DFT results

hybrid DFT (HSE06) gives K5Li3BaMgNi2As4S4 (P-1, triclinic) a theoretical band gap Eg of 1.59 eV.
DFT (r2SCAN) gives Sn2GeO6 (Pnnm, orthorhombic) an atomic volume of 11.1 Å³ per atom.
In experiments on CaZn2Sb2 (P-3m1), the band gap is 0.26 eV (polycrystal, thermal gap from the Seebeck maximum). G₀W₀@HSE06 gives CaZn2Sb2 (P-3m1) (start: HSE06) a minimum direct G0W0 band gap (HSE06 starting point) of 0.68 eV and a minimum direct gap minus fundamental gap (G0W0 on HSE06) of 0.00 eV.
DFT (r2SCAN) predicts that Cs3Ti5O11 (P2_1/m, monoclinic) has an atomic volume of 15.1 Å³ per atom.
hybrid DFT (HSE06) predicts that pyrochlore Ca2Sb2O7 has a magnetic moment of 0.00 Bohr magnetons per atom.
DFT (r2SCAN) gives Ta2W4Mo3 (P4/nmm) a ΔEf of -0.13 eV atom⁻¹.
r2SCAN+rVV10 gives NiPt17S36 (P2/m) a magnetic moment of 0.00 Bohr magnetons per atom.
r2SCAN+U gives KMn2FeO6 (C2/m) a ΔEf of -1.89 eV atom⁻¹.
DFT (r2SCAN) gives SrCa3O4 (Cmmm, orthorhombic) a ΔEf of -3.13 eV atom⁻¹.
DFT (r2SCAN) predicts that Ga2Si2O7 (P21/c) has a ΔEf of -2.54 eV atom⁻¹.
DFT (r2SCAN) predicts that a (110) slab of Heusler Ni2ZrAl (NSP calculation) has a specific surface energy of 1.76 J m-2.
DFT (r2SCAN) gives Sc4Co4Ge7 (I4/mmm, tetragonal) a ΔEf of -0.56 eV atom⁻¹.
DFT (r2SCAN) gives MgGeWN4 (R3, rhombohedral) an atomic volume of 14.1 Å³ per atom.
r2SCANh predicts that Ta7V7MoPoO40 (Cm, monoclinic) has a ρ_calc of 4.67 g cm⁻³ and a signed distance to the hull of all other phases (positive above) of 33 meV/atom.
QSGW with the vertex predicts that B4As3P (Pmn2_1, orthorhombic) has a QP energy gap at the vertex-corrected QSGW level of 1.99 eV and a lowest direct QP bandgap (QSGW incl. vertex correction) of 2.08 eV.
hybrid DFT (HSE06) gives orthorhombic MgSiN2 (Pna21) a ΔEf of -1.25 eV atom⁻¹.
As measured, WO3 (P21/c) has a volume of 13.22 Å³/atom (diffraction). r2SCAN+U gives WO3 (P213) an atomic volume of 17.0 Å³ per atom.
r2SCAN+rVV10 predicts that KLiSn2 (I4_1/acd, tetragonal) has a ρ_calc of 3.32 g cm⁻³, a signed distance to the hull of all other phases (positive above) of 77 meV/atom and a crystal binding energy relative to isolated atoms of 2.66 eV atom⁻¹.
DFT (r2SCAN) gives SrCa2Al6C6 (P-3m1, trigonal) a G of 114 GPa and an elastic modulus (E) of 264 GPa.
r2SCAN+U gives WSi2O6 (C2/c, monoclinic) a B0 of 107 GPa.
DFT (r2SCAN) gives SrPd7ClF15 (R3) a B0 of 99 GPa.
In experiments on ZnSnP2 (I-42d), the band gap is 1.45 eV (chalcopyrite). hybrid DFT (HSE06) gives chalcopyrite ZnSnP2 (I-42d, tetragonal) a theoretical band gap Eg of 1.68 eV.
DFT (r2SCAN) gives Be3VN3 (P-6m2, hexagonal) a magnetic moment of 0.00 Bohr magnetons per atom.
DFT (r2SCAN) gives CaAgTlIn (Pnma, orthorhombic) a G of 24 GPa and an elastic modulus (E) of 61 GPa.